When γ-WO₃ (-0.8% biaxial strain parallel to (001)) is calculated with PET-OMat-S (machine-learned potential) (remark: doubtful), the volume is 14.2 Å³/atom. Experimentally, unstrained WO3 (P21/c) has a volume of 13.24 Å³/atom (diffraction).
When Ga4TeSe2S (space group P3m1) is calculated with PET-MAD-S 1.6+D3(BJ) (machine-learned potential), the shear modulus (Hill average) is 19.84 GPa, the Young's modulus (Hill average) is 49.47 GPa, the elastic constant C11 is 93.88 GPa, the elastic constant C12 is 24.79 GPa, the elastic constant C13 is 10.59 GPa and the elastic constant C33 is 41.30 GPa.
When a sheet of CdBr2 (on the lattice of CdCl2) is calculated with HSE06@PBE, the ionization energy is 7.84 eV.
When ordered GaSe₀.₅S₀.₅ (space group P6₃mc) is calculated with HSE06@PBE, the calculated band gap is 1.93 eV.
When ordered AlSe₀.₈₇₅S₀.₁₂₅ (space group Pm) is calculated with rev-vdW-DF2, the formation energy is -0.77 eV/atom.
We ran rVV10 on V₃S₄Se₂ (space group P3̄m1) and found that its formation energy is -0.87 eV/atom.
When ScCo2 (space group Fd-3m) is calculated with DFT (r2SCAN), the net magnetic moment is 0.70 μB/atom.
When InGaAlN₃ (space group P3m1) is calculated with DFT (LDA), the shear modulus (Hill average) is 86.33 GPa, the Young's modulus (Hill average) is 222.6 GPa, the elastic constant C11 is 307.6 GPa, the elastic constant C12 is 108.6 GPa and the elastic constant C13 is 93.65 GPa.
When ordered Ga₀.₅Al₀.₅Sb (space group Ima2) is calculated with PET-OMAD-S (machine-learned potential), the formation energy is -0.12 eV/atom.
When ordered Sn₀.₅Si₀.₅TiO₄ (space group Cmm2) is calculated with DFT (PBEsol), the volume is 10.1 Å³/atom.
We ran DFT (PBEsol) on Pd4Se3S5 (space group R3) and found that its volume is 17.8 Å³/atom.
We ran DFT (PBEsol) on Fe₄Co₃Ni (space group Cmmm) and found that its net magnetic moment is 2.13 μB/atom.
When GeSi2N4 (space group Cc) (+1% biaxial strain in the (001) plane) is calculated with PBEsol+D3(BJ), the mean electron effective mass is 0.49 m_e.
When a sheet of CoO2 (+3.2% uniaxial strain in its plane, at right angles to a shortest lattice vector) is calculated with hybrid DFT (HSE06), the net magnetic moment is 0.33 μB/atom.
When MnSnTa2O8 (space group C2/m) (spins alternating (110) planes) is calculated with vdW-DF-cx, the net magnetic moment is 0.00 μB/atom.
We ran PET-OMAD-S (machine-learned potential) on Si5C4Ge (space group P3m1) and found that its volume is 12.4 Å³/atom.
We ran DFT (PBEsol) on hexagonal Laves phase YOs₂ (-1.5% biaxial strain parallel to (0001)) (remark: doubtful) and found that its energy relative to the unstrained cell is 8.481 meV/atom.
When Ge3N4 (space group P31c) is calculated with BLYP (remark: doubtful), the hole mass (harmonic mean over directions) is 1.488 m_e.
We ran DFT (PBEsol) on LiBiV4O12 (space group P-1) (at 2.5 GPa) and found that its volume is 11.4 Å³/atom.
When Al5P3As2 (space group I-4m2) is calculated with AM05, the calculated band gap is 1.38 eV.
We ran hybrid DFT (HSE06) on SiGe7 (space group P3m1) and found that its calculated smallest direct gap is 0.387 eV.
When GeHf₃O₈ (space group Cmmm) is calculated with DFT (PBEsol), the formation energy is -3.12 eV/atom.
When CaZn₂P₂ (space group P3̄m1) (+0.75% biaxial strain parallel to (112̄0)) is calculated with PET-OMAD-S+D3(BJ) (machine-learned potential), the energy relative to the unstrained cell is 0.989 meV/atom and the mean in-plane stress, positive in tension is 1.181 GPa.
When Sm₂YCdZn₄ (space group R3̄m) is calculated with PET-OMat-S (machine-learned potential), the elastic constant C44 is 24.11 GPa, the Poisson's ratio (Hill average) is 0.312, the longitudinal speed of sound in a polycrystal is 3.591 km/s, the transverse speed of sound in a polycrystal is 1.875 km/s and the elastic Debye temperature is 221.5 K.